{"formula": "famatinite-type In0.25Ga0.75P", "sg": "I-42m, No. 121", "case": "cadmium on the indium site (CdIn), 1-in-4 replacement", "xc": "HSE06", "calculated widest gap in the density of states around E_F [eV]": 2.066, "calculated occupied-unoccupied gap [eV]": 0.000}
{"formula": "AlHfNbO6", "sg": "P4_2nm, No. 102", "case": "neutral niobium-on-hafnium antisite (NbHf), 36-site supercell", "xc": "RS-DDH", "calculated widest gap in the density of states around E_F [eV]": 2.130, "calculated occupied-unoccupied gap [eV]": 2.053, "net μ_spin per cell [μ_B]": 1, "maximum local spin moment [μ_B]": 0.326}
{"formula": "GaAl4PAs4", "sg": "Cm, No. 8", "xc": "HSE06", "calculated widest gap in the density of states around E_F [eV]": 2.078, "calculated occupied-unoccupied gap [eV]": 2.078}
{"formula": "delafossite copper gallium oxide", "case": "beryllium on the copper site (BeCu), Be doping level: 25%", "experiment": "undoped CuGaO2 (R-3m): band gap = 2.55 eV (powder, optical absorption)", "xc": "HSE06", "calculated widest gap in the density of states around E_F [eV]": 2.038, "calculated occupied-unoccupied gap [eV]": 0.000}
{"formula": "Sr2SiS4", "sg": "Ama2, No. 40", "case": "neutral lithium interstitial defect (Li_i), 28-site supercell", "experiment": "undoped Sr2SiS4 (monoclinic P21/m): band gap = 4.35 eV (powder, diffuse reflectance)", "xc": "r2SCAN", "calculated widest gap in the density of states around E_F [eV]": 3.016, "calculated occupied-unoccupied gap [eV]": 0.254}
{"formula": "Na2Li2SrP2", "sg": "R-3m, No. 166", "case": "lead on the lithium site (PbLi), 1-in-14 replacement", "xc": "TASK", "calculated widest gap in the density of states around E_F [eV]": 1.468, "calculated occupied-unoccupied gap [eV]": 0.000}
{"formula": "ordered Sn0.0625Ge0.125Si0.8125", "sg": "P-42m, No. 111", "case": "indium on the germanium site (InGe) (site 1 of 2), 1-in-4 replacement", "xc": "mBJ", "calculated widest gap in the density of states around E_F [eV]": 0.361, "calculated occupied-unoccupied gap [eV]": 0.000}
{"formula": "calcium monophosphide", "sg": "P-62m, No. 189", "case": "tin on the phosphorus site (SnP) (site 1 of 2), 1-in-18 replacement", "xc": "r2SCAN", "calculated widest gap in the density of states around E_F [eV]": 0.249, "calculated occupied-unoccupied gap [eV]": 0.000}
{"formula": "Bi4V2O11", "sg": "P-1, No. 2", "case": "molybdenum on the vanadium site (Mo_V), 1-in-4 replacement", "xc": "HISS", "remark": "doubtful", "calculated widest gap in the density of states around E_F [eV]": 2.109}
{"formula": "gamma-TaNO", "case": "lead on the tantalum site (PbTa) (next to 4 N and 2 O), 1-in-16 replacement", "experiment": "undoped TaNO (C2/m): optical gap = 2.15 eV (roughly, at an unstated temperature)", "xc": "optPBE-vdW", "remark": "doubtful", "calculated widest gap in the density of states around E_F [eV]": 1.609}
{"formula": "MgZn3S2Te2", "sg": "Pm", "case": "neutral Te vacancy (next to 1 Mg and 3 Zn), 32-atom cell", "xc": "r2SCAN", "calculated widest gap in the density of states around E_F [eV]": 1.753, "calculated occupied-unoccupied gap [eV]": 1.753}
{"formula": "Cu2ZnO4", "sg": "I4_1/amd, No. 141", "case": "cadmium on the zinc site (CdZn), 1-in-4 replacement", "xc": "evGW@r2SCAN", "remark": "not the ground state; doubtful", "calculated widest gap in the density of states around E_F [eV]": 2.079, "calculated occupied-unoccupied gap [eV]": 2.079}
{"formula": "stannite CCdTS", "case": "silver on the copper site (AgCu), 1-in-8 replacement", "experiment": "undoped Cu2CdSnS4 (I-42m): optical gap = 1.37 eV", "xc": "evGW@r2SCAN", "remark": "doubtful", "calculated widest gap in the density of states around E_F [eV]": 0.269}
{"formula": "Al2BAs3", "sg": "I-4m2", "case": "neutral Al vacancy, 30-atom cell", "xc": "HSE06", "remark": "doubtful: a missing or small moment may come from starting with too little spin, or none", "calculated widest gap in the density of states around E_F [eV]": 0.719, "net μ_spin per cell [μ_B]": 0.250, "maximum local spin moment [μ_B]": 0.057}
{"formula": "BaSrMnO4", "sg": "I4mm, No. 107", "xc": "HSE06", "calculated widest gap in the density of states around E_F [eV]": 2.070, "calculated occupied-unoccupied gap [eV]": 2.070, "maximum local spin moment [μ_B]": 2.745}
{"formula": "Ga3Al3P4Sb2", "sg": "Cm, No. 8", "xc": "DD-RSH-CAM", "calculated widest gap in the density of states around E_F [eV]": 1.421, "calculated occupied-unoccupied gap [eV]": 1.421}
{"formula": "CdSn2ZnO4", "sg": "Pm, No. 6", "case": "nitrogen on the oxygen site (NO) (next to 1 Cd and 3 Sn), 1-in-16 replacement", "xc": "HSE06+D3(BJ)", "remark": "doubtful: a missing or small moment may come from starting with too little spin, or none", "calculated widest gap in the density of states around E_F [eV]": 0.446, "calculated occupied-unoccupied gap [eV]": 0.000}
{"formula": "Ba2CaSnSe4", "sg": "P2/m, No. 10", "case": "bismuth on the selenium site (BiSe) (next to 3 Ba, 1 Ca and 2 Sn), 1-in-16 replacement", "xc": "r2SCAN+D3(BJ)", "calculated widest gap in the density of states around E_F [eV]": 1.266, "calculated occupied-unoccupied gap [eV]": 0.150}
{"formula": "TeSe2", "case": "neutral selenium vacancy defect (VSe) in a sheet, 36-site supercell", "xc": "HSE06", "remark": "doubtful: the cells may differ in a second way, such as a distortion that only some of them made, so their differences needn't come from the stated change", "calculated widest gap in the density of states around E_F [eV]": 1.270, "calculated occupied-unoccupied gap [eV]": 1.270}
{"formula": "CaSnP2O8", "sg": "C2/m, No. 12", "case": "arsenic on the phosphorus site (AsP), 1-in-6 replacement", "xc": "HSE06", "calculated widest gap in the density of states around E_F [eV]": 5.285, "calculated occupied-unoccupied gap [eV]": 5.285}
{"formula": "ScSbSe2Te", "sg": "P1, No. 1", "case": "chlorine on the tellurium site (ClTe) (next to 2 Sb and 1 Sc), 1-in-6 replacement", "xc": "rVV10", "calculated widest gap in the density of states around E_F [eV]": 0.500, "calculated occupied-unoccupied gap [eV]": 0.000}
{"formula": "ordered In0.75Al0.25Sb", "sg": "I-42m, No. 121", "xc": "HSE06", "calculated widest gap in the density of states around E_F [eV]": 0.780, "calculated occupied-unoccupied gap [eV]": 0.780}
{"formula": "Ba3InS4Cl", "sg": "I4/mcm", "case": "neutral In vacancy, 36-atom cell", "xc": "HSE06", "calculated widest gap in the density of states around E_F [eV]": 1.543, "calculated occupied-unoccupied gap [eV]": 1.543, "net μ_spin per cell [μ_B]": 1, "maximum local spin moment [μ_B]": 0.429}
{"formula": "Pb7SSe4Te2", "sg": "C2/m, No. 12", "case": "neutral lead vacancy defect (VPb) (site 3 of 4), 42-site supercell", "xc": "SCAN+rVV10", "calculated widest gap in the density of states around E_F [eV]": 0.789, "calculated occupied-unoccupied gap [eV]": 0.000}
{"formula": "Ti3SnO8", "sg": "P2, No. 3", "case": "sulfur on the oxygen site (SO) (site 2 of 4), 1-in-16 replacement", "xc": "HSE06", "calculated widest gap in the density of states around E_F [eV]": 2.752, "calculated occupied-unoccupied gap [eV]": 2.752}
{"formula": "NaAlSe2", "sg": "C2/m", "case": "neutral Se-on-Na antisite, 48-atom cell", "xc": "MS1", "calculated widest gap in the density of states around E_F [eV]": 1.740, "calculated occupied-unoccupied gap [eV]": 0.706}
{"formula": "K2BC3N3", "sg": "Fdd2", "case": "P substituting for N (5-fold site), 1 in 12", "xc": "HSE06", "calculated widest gap in the density of states around E_F [eV]": 2.471, "calculated occupied-unoccupied gap [eV]": 2.073}
{"formula": "MnHfF6", "sg": "Fm-3m", "case": "neutral Hf-on-Mn antisite, 32-atom cell", "xc": "HSE06", "remark": "doubtful: the run may have ended in a false, metastable or unconverged electronic or spin state", "calculated widest gap in the density of states around E_F [eV]": 4.687, "calculated occupied-unoccupied gap [eV]": 0.000}
{"formula": "LaSAt", "sg": "R-3m, No. 166", "case": "neutral astatine vacancy defect (VAt), 24-site supercell", "xc": "HSE06+D3(BJ)", "calculated widest gap in the density of states around E_F [eV]": 2.614, "calculated occupied-unoccupied gap [eV]": 0.514, "net μ_spin per cell [μ_B]": 1, "maximum local spin moment [μ_B]": 0.072}
{"formula": "In2Ga2S3Se3", "sg": "Cm", "xc": "r2SCAN+D3(BJ)", "calculated widest gap in the density of states around E_F [eV]": 0.559, "calculated occupied-unoccupied gap [eV]": 0.559}
{"formula": "LiMoS2", "sg": "P-1, No. 2", "case": "nitrogen on the sulfur site (NS) (site 3 of 4), 1-in-24 replacement", "xc": "HSE06", "calculated widest gap in the density of states around E_F [eV]": 1.536, "calculated occupied-unoccupied gap [eV]": 1.536, "net μ_spin per cell [μ_B]": 1, "maximum local spin moment [μ_B]": 0.991}
{"formula": "In5Ga3N8", "sg": "Pm", "case": "Al substituting for In (site 3 of 5), 1 in 10", "xc": "LDA", "calculated widest gap in the density of states around E_F [eV]": 0.456, "calculated occupied-unoccupied gap [eV]": 0.456}